- LaCsP4O12 (space group P2_1): r2SCAN+D3 cell volume per atom 16.3 A^3/atom [experiment: volume = 16.23 Å³/atom (293 K, diffraction)]
- A15 niobium-germanium: rev-vdW-DF2 cell volume per atom 16.9 A^3/atom [experiment: volume = 17.25 Å³/atom (diffraction)]